Compound	Space group	Case	Method	Remark	Volume [Å³ per atom]	experiment
wurtzite gallium monoarsenide	-	+2.4% [0001] uniaxial strain	MACE-MPA-0 (machine-learned potential)	-	24.1	unstrained GaAs (F-43m): volume 22.59 Å³/atom (diffraction)
TaWC<sub>2</sub>	R-3m	-0.8% [1-100] uniaxial strain	PET-OMat-S (machine-learned potential)	-	10.8	-
Na<sub>2</sub>SO	P31m	-2% isotropic strain within the (0001) plane	MACE-MPA-0 (machine-learned potential)	-	17.4	-
Ag<sub>6</sub>InSn	P4/mmm	-	PET-OMat-S (machine-learned potential)	-	19.2	-
In3AlO6	Cm	at 4 GPa	GGA-PBE	-	12.8	-
B2 GdCd	-	-	SevenNet-l3i5 (machine-learned potential)	-	27.3	-
HfSnTe4	P-4m2	-	GGA-PBEsol	-	30.5	-
ordered Ta<sub>0.5</sub>Nb<sub>0.5</sub>Co<sub>2</sub>	P-3m1	-	GGA-PBE	-	12.7	-
NiAl7	Cmmm	-2% uniaxial strain along [100]	EAM (force field)	-	15.2	-
CrTiN2	P63/mmc	-	GGA-PBEsol	-	8.9	-
ZnFeO2	P4/mmm	-	GGA-PBEsol	-	9.8	-
Pb<sub>2</sub>HfTiO<sub>6</sub>	P4mm	+0.5% [001] uniaxial strain	MACE-MPA-0+D3(BJ) (machine-learned potential)	-	13.6	-
TiPtSSe<sub>3</sub>	P3m1	-	rev-vdW-DF2	-	21.5	-
SnHfSe<sub>4</sub>	Cmmm	-	GGA-PBEsol	-	26.3	-
4H-SrMnO3	P63/mmc	-	GGA-PBEsol	not the ground state	11.5	volume 11.64 Å³/atom (diffraction)
Sc<sub>6</sub>GaN<sub>7</sub>	R-3m	-	PET-OMAD-S (machine-learned potential)	-	10.9	-
fcc elemental tin	-	-	GGA-PBEsol	-	26.5	Sn (I41/amd): volume 27.05 Å³/atom (diffraction)
Mg<sub>3</sub>ScGaO<sub>6</sub>	R3m	-	SevenNet-l3i5 (machine-learned potential)	-	11.9	-
Fe3Al3S4O4	R3m	-	PET-OMat-S (machine-learned potential)	-	14.0	-
CoNi<sub>2</sub>TiAl<sub>4</sub>	Pmmm	-	SevenNet-l3i5 (machine-learned potential)	-	12.8	-
GeZnSSe	P-6m2	under an applied pressure of 6 GPa	DFT-LDA	-	21.1	-
SrAl<sub>2</sub>HfO<sub>6</sub>	P4/mmm	under an applied pressure of 15 GPa	PET-OMAD-S (machine-learned potential)	-	9.3	-
ScInS<sub>2</sub>Te	Imm2	-	PET-OMat-S (machine-learned potential)	-	33.6	-
wurtzite GaP	P63mc	-	SCAN	-	20.5	GaP (F-43m): volume 20.24 Å³/atom (diffraction)